DFT results

Task: estimate the GGA-PBEsol result for CrFeCo3Cu3 (P-4m2).
Answer: ρ_calc 9.104 g/cm³, ⟨dNN⟩ 2.466 Å, lattice parameter along the a axis 3.505 Å, unit-cell edge length c 7.058 Å and mean bond length between the Cr site and its 12 nearest neighbours 2.473 Å

Experiment gives CuGaO2 (Pna21) an optical gap of 1.47 eV (at an unstated temperature, by diffuse reflectance, on a powder).
Q: What does AM05 give for 2H-copper gallium oxide ((0001) plane strained biaxially by +1.6%, remaining dimensions unchanged)?
A: The calculated minimum vertical band gap is 1.419 eV.

Task: estimate the DFT-LDA result for Pt3Se4Te2 (P3m1) (-2% biaxial strain in the (0001) plane).
Answer: density of states within about 0.2 eV of the Fermi energy 0.346 states/eV per atom

Q: What does r²SCAN give for C (carbon) (Ia-3) ((110) plane strained biaxially by +2.4%, remaining dimensions unchanged)?
A: The ⟨dNN⟩ is 1.460 Å, the smallest first-neighbour distance of carbon is 1.454 Å and the longest center-to-vertex distance in the C coordination polyhedron is 1.672 Å.

Q: What does SevenNet-l3i5 (machine-learned potential) give for Na2CoGeO4 (Pmn21) (-1% (100) biaxial strain)?
A: The strain energy Es is 1.108 meV atom⁻¹ and the average in-plane stress (tensile positive) is -1.295 GPa.

Task: estimate the GGA-PBEsol result for GeSi5 (P2/m).
Answer: smallest first-neighbour distance of germanium 2.385 Å and longest center-to-vertex distance in the Ge coordination polyhedron 2.443 Å

In experiments on HfGeO4 (I41/a) at ambient pressure, the volume is 10.34 Å³/atom (diffraction).
Q: What does SevenNet-l3i5 (machine-learned potential) give for scheelite-type hafnium germanate (under an applied pressure of 5 GPa)?
A: The atomic volume is 10.3 A^3/atom.

Task: estimate the HSE result for PbBi2TiO6 (Pmm2).
Answer: calculated minimum vertical band gap 2.815 eV

Q: What does MACE-MPA-0 (machine-learned potential) give for Ta2NbCN2 (Pm)?
A: The atomic volume is 11.7 A^3/atom.

Q: What does r²SCAN give for Mg6Zn2BN (P4/mmm)?
A: The elastic stiffness c33 is 129.9 GPa and the elastic stiffness c44 is 23.26 GPa.

Task: estimate the GGA-PBEsol result for ZrTi6PtSi8 (Pm).
Answer: formation energy -0.77 eV/atom

Task: estimate the HSE06@PBE result for GaB3N3P (Pmm2).
Answer: calculated minimum vertical band gap 2.487 eV